First-principles data

Formula & Space group & Case & Method & Remark & Result & experiment \\
\hline
cubic VCo2 & Fd-3m & - & MACE-MPA-0 (machine-learned potential) & - & lowest optical-branch frequency at the BZ center (negative for an imaginary mode) -55.92 cm-1 & - \\
cubic LiVPtZn & F-43m & - & LAK & - & ΔH_f -0.4 eV atom⁻¹ & - \\
orthorhombic In5Zn & Pmma & lattice fixed to that of Mg5Zn & DFT-PBEsol & - & N(E) within ~0.4 eV of E_F 0.450 states/eV per atom & - \\
stannite Cu2ZnGeSe4 & - & uniaxial strain ∥ [110]: +3%, transverse dimensions constant & HISS+SOC & - & calculated bandgap energy 1.2 eV & unstrained Cu2ZnGeSe4 (I-4): band gap = 1.38 eV (powder, diffuse reflectance) \\
VSn & P213 & on the lattice of VGe & PET-OMat-S (machine-learned potential) & - & bulk modulus 293 GPa & - \\
tetragonal Zr2Ge & P4/nmm & - & DFT-PBEsol & - & second-order elastic constant C33 280.9 GPa; second-order elastic constant C44 70.93 GPa; Poisson's ratio (Hill) 0.287; longitudinal wave speed c_L in a polycrystal 5.367 km/s; v_t (polycrystal) 2.931 km/s; elastic-constant Debye temperature T_D 361.7 K & - \\
triclinic C12H24N2Te2 & P-1 & - & HSE06+D3(BJ) & - & calculated E_g (direct) 1.669 eV & - \\
tetragonal ordered Hg0.5Cd0.5Se0.5Te0.5 & P-4m2 & lattice fixed to that of HgZnSeTe & DFT-HSE06 & - & calculated bandgap energy 0.8 eV & - \\
rhombohedral Mn3GaVSe8 & R3m & - & DFT-PBEsol & doubtful & ΔH_f -0.5 eV atom⁻¹ & - \\
tetragonal Rb2Ga2PbSn & P4mm & - & PBEsol+D3 & doubtful & N(E) within ~0.2 eV of E_F 0.418 states/eV per atom & - \\
tetragonal Mn2SiSe4 & I-42m & - & MVS & - & calculated bandgap energy 2.3 eV & - \\
Li3SbSe4 & I4/mmm & - & WC & - & ΔH_f -0.7 eV atom⁻¹ & - \\
tetragonal Hf4Fe3Ir & P4/mmm & - & DFT-PBEsol & - & second-order elastic constant C33 269.4 GPa; second-order elastic constant C44 67.50 GPa; maximum spin magnetic moment on a single atom 0.569 Bohr magnetons; Poisson's ratio (Hill) 0.352; longitudinal wave speed c_L in a polycrystal 4.373 km/s; v_t (polycrystal) 2.087 km/s & - \\
tetragonal Fe4IrPdSi2 & P-4m2 & - & DFT-r2SCAN & - & volume 12 Å3/atom & - \\
cubic CrIr3 & Pm-3m & -0.75% strain applied along the [111] axis & DFT-PBEsol & - & magnetic moment 0.3 μB per atom & - \\
tetragonal Ni3Co4 & I4/mmm & - & DFT-PBEsol & - & magnetic moment 1.2 μB per atom & - \\
trigonal Hg3Zn3S4Se2 & P3m1 & - & Stillinger-Weber (force field) & - & second-order elastic constant C44 24.60 GPa; Poisson's ratio (Hill) 0.339; longitudinal wave speed c_L in a polycrystal 4.150 km/s; v_t (polycrystal) 2.050 km/s; elastic-constant Debye temperature T_D 239.8 K & - \\
monoclinic ordered Sr2AlGeAs0.5P0.5 & Pm & - & r²SCANh & - & calculated bandgap energy 0.8 eV & - \\
monoclinic ordered Sr0.5Ba0.5O2 & C2/m & - & DFT-HSE06 & - & calculated bandgap energy 4.1 eV & - \\
monoclinic ordered Hf0.5Zr0.5NbO4 & Cm & - & DFT-r2SCAN & - & density ρ 6.098 g/cm³; average nearest-neighbor distance ⟨d_NN⟩ 2.011 Å; lattice constant a 10.63 Å; b lattice parameter 4.085 Å; lattice parameter c 7.859 Å; lattice angle β of the conventional cell 111.4 deg & - \\
rocksaline MgMoN2 & - & -0.5% strain applied along the [11-20] axis & CHGNet 0.3.0+D3(BJ) (machine-learned potential) & - & ΔE vs. the undeformed cell 0.133 meV per atom; uniaxial tensile stress (negative in compression) -0.903 GPa & - \\
MgTaCo4Ga2 & P4/mmm & +2.25% uniaxial strain along [110], other dimensions held & DFT-PBEsol & - & N(E) within ~0.2 eV of E_F 0.629 states/eV per atom; spin polarization around the Fermi energy 39.32 %; maximum spin magnetic moment on a single atom 0.304 Bohr magnetons; ΔE vs. the undeformed cell 4.078 meV per atom; uniaxial tensile stress (negative in compression) 5.020 GPa & - \\
tetragonal CaYFe2O5 & P4/mmm & lattice fixed to that of BaYFe2O5 & PBEsol+DMFT & - & largest local d moment surviving at long times in the paramagnet 4.148 Bohr magnetons; largest equal-time local magnetic moment of any d shell 4.206 Bohr magnetons & - \\
trigonal LiPbCoH6 & P3m1 & - & MGGAC & - & directionally averaged hole effective mass (harmonic mean) 0.931 mₑ & - \\
rhombohedral Y2SiSe & R-3m & - & HSEsol+SOC & - & calculated bandgap energy 0.0 eV & - \\
tetragonal Ti5CuAl4 & P4/mmm & - & SevenNet-l3i5 (machine-learned potential) & - & bulk modulus 108 GPa & - \\
trigonal Zr2TiVS8 & P-3m1 & - & r²SCAN+D3(BJ) & - & volume 20 Å3/atom & - \\
tetragonal Ga2Al4P3Sb3 & P-4m2 & (001)-plane biaxial strain: -3.6%, cell clamped out of plane & DFT-r2SCAN & - & directionally averaged hole effective mass (harmonic mean) 0.229 mₑ; ΔE vs. the undeformed cell 34.20 meV per atom; average in-plane normal stress (+ tensile, − compressive) -6.655 GPa & - \\
hexagonal Sn2GePb & P-6m2 & -1.6% (10-10) biaxial strain & DFT-r2SCAN & - & lattice parameter c 14.82 Å; density ρ 6.537 g/cm³; average nearest-neighbor distance ⟨d_NN⟩ 2.701 Å; shortest Pb–neighbor distance in the first coordination shell 2.834 Å; largest Pb–ligand distance in the first coordination shell 2.942 Å; strain along the (10-10) plane normal 1.214 % & - \\
Ni8In2Sb & C2/m & - & SevenNet-0 (machine-learned potential) & - & volume 14 Å3/atom & - \\
TiTa2Ge2 & P4/mbm & - & DFT-PBEsol & - & ΔH_f -0.5 eV atom⁻¹ & - \\
rhombohedral In2CoNiSb2 & R3m & - & BEEF-vdW & - & ΔH_f -0.1 eV atom⁻¹ & - \\